{"formula": "Ca2YO3", "sg": "P-3m1", "xc": "MACE-MPA-0 (machine-learned potential)", "shear modulus (VRH average) [GPa]": 65.54, "Young's modulus (Voigt–Reuss–Hill average) [GPa]": 163.3, "single-crystal elastic constant C11 [GPa]": 190.7, "single-crystal elastic constant C12 [GPa]": 53.95, "single-crystal elastic constant C13 [GPa]": 65.56, "single-crystal elastic constant C33 [GPa]": 216.4}
{"formula": "rhombohedral nickel monoxide", "sg": "R-3m", "case": "-0.75% strain applied along the [1-100] axis", "xc": "r2SCAN", "remark": "doubtful", "direction-averaged hole mass m_h (harmonic mean) [m_e]": 1.107, "measured": "unstrained NiO (rocksalt, Fm-3m): hole mass 6 m_e"}
{"formula": "hexagonal KPuCO5", "sg": "P6_3/mmc", "xc": "r2SCAN", "formation enthalpy [eV/atom]": -2.49}
{"formula": "monoclinic CrPd2Cu6", "sg": "C2/m", "xc": "PBEsol", "mass per unit volume [g/cm3]": 9.643, "average nearest-neighbor distance ⟨d_NN⟩ [Å]": 2.528, "unit cell dimension a [Å]": 11.05, "lattice constant b [Å]": 3.622, "c [Å]": 5.854, "lattice angle β of the conventional cell [°]": 108.3}
{"formula": "anticotunnite magnesium silicide", "case": "+1.6% strain applied along the [001] axis", "xc": "r2SCAN", "volume [Å3/atom]": 19.6, "measured": "unstrained Mg2Si (Fm-3m): volume 21.34 Å³/atom (diffraction)"}
{"formula": "triclinic C32H34N2O2S2", "sg": "P-1", "xc": "r²SCAN+D3(BJ)", "remark": "without LO-TO splitting", "highest-frequency Γ mode without LO–TO splitting [1/cm]": 3210}
{"formula": "trigonal W2Ru7Ni", "sg": "P3m1", "xc": "PBEsol", "remark": "without LO-TO splitting", "highest-frequency Γ mode without LO–TO splitting [1/cm]": 268}
{"formula": "tetragonal MnFe2PtCo2", "sg": "P4mm", "xc": "MACE-MPA-0 (machine-learned potential)", "single-crystal elastic constant C44 [GPa]": 127.7, "highest zone-center phonon frequency of the computed cell [1/cm]": 255.9, "ν (Hill average)": 0.340, "isotropic aggregate V_P [km/s]": 5.250, "transverse acoustic velocity v_T in polycrystalline form [km/s]": 2.585, "elastic-constant Debye temperature T_D [K]": 370.9}
{"formula": "tetragonal Na2TlPTe4", "sg": "I-42m", "xc": "optPBE-vdW", "electron effective mass [m_e]": 0.78}
{"formula": "orthorhombic MgVO3", "sg": "Cmcm", "case": "(010)-plane biaxial strain: -2%", "xc": "HSE06", "strong-absorption edge at α = 10 × 10⁴ cm⁻¹ [eV]": 4.314, "power reflection coefficient at 589 nm [%]": 8.053, "refractive index at a wavelength of 589 nm": 1.792, "imaginary refractive index (589 nm)": 0.000, "refractive index at a wavelength of 193 nm": 2.141, "imaginary refractive index (193 nm)": 0.002}
{"formula": "tetragonal Hf5Fe4Au", "sg": "P4/mmm", "xc": "MACE-MPA-0 (machine-learned potential)", "remark": "without LO-TO splitting", "highest-frequency Γ mode without LO–TO splitting [1/cm]": 231}
{"formula": "cubic Rb3CoH6", "sg": "Fm-3m", "case": "(111)-plane biaxial strain: +1.2%", "xc": "r2SCAN", "electron effective mass [m_e]": 0.73}